Simulation summary

Calculations on Ba2K5Sb3 [I4/mmm] with PET-MAD-S 1.6 (machine-learned potential) yield a Hill-averaged shear modulus GH of 8.63 GPa, a Young's modulus E in the Hill approximation of 21.68 GPa, an elastic modulus C11 of 29.71 GPa, an elastic modulus C12 of 9.39 GPa, an elastic modulus C13 of 8.97 GPa and an elastic modulus C33 of 20.91 GPa.

Calculations on Fe2GeSi(100) surface [P21] (9.1 Å thick layer) with DFT (PBE) yield a net magnetization of 0.63 Bohr magnetons per atom.

Calculations on HInO2(100) surface [Pmn21] (9.9 Å thick layer) with HSE06@PBE yield a theoretical Eg^dir of 3.407 eV. In experiments on HInO2 (Pmn21), the optical gap is 3.7 eV (at an unstated temperature, by diffuse reflectance, on a powder).

Calculations on ZnGeN2(010) surface [P21/c] (12.7 Å thick layer) with DFT (PBEsol) yield an electron affinity of 4.34 eV.

Calculations on a neutral Cu_i center in Cu (27 atoms per supercell) with PW91 yield a DOS near EF (about ±0.4 eV) of 0.295 states/eV per atom.

Calculations on TiW2HfO8 [Cmmm] with DFT (PBE) (remark: doubtful: it includes the strain energy of another functional's geometry) yield a ΔHf of -2.57 eV per atom.

Calculations on GaAl2Li3O6 [C2/m] with MACE-MPA-0 (machine-learned potential) yield a Hill-averaged shear modulus GH of 137.9 GPa, a Young's modulus E in the Hill approximation of 330.8 GPa, a Γ-point frequency of the computational cell's topmost phonon branch of 759.1 cm^-1 and a LiGaO2–LiAlO2 mixing energy (P4/mmm endmembers as reference) of 4.040 meV/atom.

With DFT (PBEsol), we obtain for an Al_Co center in NiCoSi2 [Pmmm] (-3.6% (100) epitaxial strain, dopant fraction 1/8) a DOS near EF (about ±0.4 eV) of 0.457 states/eV per atom.

With HSE06@PBE, we obtain for Cd2SeTe(11-20) surface [P3m1] (8.9 Å thick layer) an electron affinity of 3.80 eV.

With DFT (PBE), we obtain for the (001) surface of WMo2Ge4Si2 [C2/m] (18.7 Å film) a DOS near EF (about ±0.2 eV) of 0.359 states/eV per atom.

Calculations on Sn2BiSb3Te8 [Pm] with DFT-LDA (remark: doubtful: the gap is so narrow that the bands may be crossed or inverted) yield a theoretical Eg^dir of 0.051 eV.

With DFT (PBE), we obtain for Pt4GeSi(100) surface [C2/m] (13.3 Å thick layer) a DOS near EF (about ±0.2 eV) of 0.258 states/eV per atom.

Calculations on a (10-10)-oriented film of Al5GaN6 (t_film ≈ 9 Å, surface ∥ parent {11-20}_hex) with DFT (PBEsol) yield a unit-cell edge length a of 5.024 Å, a b of 5.409 Å, an average nearest-neighbour interatomic distance of 1.849 Å and a thickness d from the bottommost to the topmost atom of 7.929 Å.

Calculations on Co2PAs(010) surface [Pmn21] (5.2 Å thick layer) with DFT (PBEsol) yield an average nearest-neighbour interatomic distance of 2.246 Å, a film thickness measured between the outermost atomic centers of 4.610 Å and a smallest interatomic separation of 2.193 Å.

Calculations on Pb3SSe2(001) surface [Immm] (12.8 Å thick layer) with HSE06 hybrid DFT yield an E_vac − E_VBM of 5.03 eV.

With PBEsol+D3(BJ), we obtain for Al3Ga2InP3As3 [Cm] a me* of 0.11 mₑ.

Calculations on Al4InP5 [Cm] with DFT-LDA yield a theoretical maximum bandgap in the neighbourhood of the Fermi energy of 1.040 eV and a theoretical HOMO-LUMO gap of 1.040 eV.

Calculations on NiIrLaAs2 [P4/nmm] with MACE-MPA-0 (machine-learned potential) (remark: without LO-TO splitting) yield a highest Γ-point phonon frequency of 206 cm^-1.

Calculations on NiPdFe(010) surface [Imm2] (5.3 Å thick layer) with DFT-LDA yield a theoretical bandgap energy of 0.00 eV.

With r2SCAN+D4, we obtain for AgKTe(100) surface [P4/nmm] (7.1 Å thick layer) (remark: doubtful: it includes the strain energy of another functional's geometry) a surface energy of 0.37 J/m^2.

Calculations on a nanosheet of Fe3SSe2 [P3m1] (1-layer-thick film) with DFT-LDA (remark: doubtful) yield a net magnetization of 0.16 Bohr magnetons per atom.

With r2SCAN+SOC, we obtain for a neutral Ru vacancy (site 2 of 3) in Ru5Pt [P-6m2] (under +1.5% of biaxial strain in the (0001) plane, 24-atom cell) a DOS near EF (about ±0.4 eV) of 1.061 states/eV per atom.

Calculations on PdFeSi4(11-20) surface [R-3m] (5.6 Å thick layer) with r2SCAN+rVV10 yield a DOS near EF (about ±0.2 eV) of 0.379 states/eV per atom.

Calculations on Ga3ScO6 [R3] with DFT (PBEsol) (remark: doubtful) yield a hole eff. mass (directional harmonic avg.) of 2.124 mₑ.

With DFT (PBEsol), we obtain for CdHg3Te4 [P-43m] a HgTe–CdTe mixing energy (F-43m endmembers as reference) of 3.278 meV/atom.

Calculations on monoclinic AlGaO3(100) surface (17.7 Å thick layer) with DFT (PBE) yield an electron affinity of 3.84 eV.

With HSEsol, we obtain for In2SeS [P-3m1] a theoretical bandgap energy of 1.29 eV.

With r2SCAN meta-GGA, we obtain for a neutral Al_Ir center in IrAl [R-3m] (32 atoms per supercell) a mean radial shift ⟨Δr⟩ of the defect's first neighbours (negative if inward) of 0.014 Å and a largest displacement of a host atom of 0.072 Å.

With DFT (PBEsol), we obtain for Sn3Si5 [P1] a DOS near EF (about ±0.4 eV) of 0.176 states/eV per atom.

Calculations on CuNi3Pt2(001) surface [P2/m] (6.2 Å thick layer) with DFT (PBEsol) yield a WF of 5.40 eV.

Calculations on Rb3Cs(110) surface [Fm-3m] (4.0 Å thick layer) with DFT (PBEsol) (remark: doubtful: the k-mesh, or the interpolation on it, may be too coarse) yield a DOS near EF (about ±0.2 eV) of 0.890 states/eV per atom.

Calculations on a nanosheet of WTaS4 [Cm] (1-layer-thick film) with PBE+D3(BJ) yield a DOS near EF (about ±0.2 eV) of 0.409 states/eV per atom.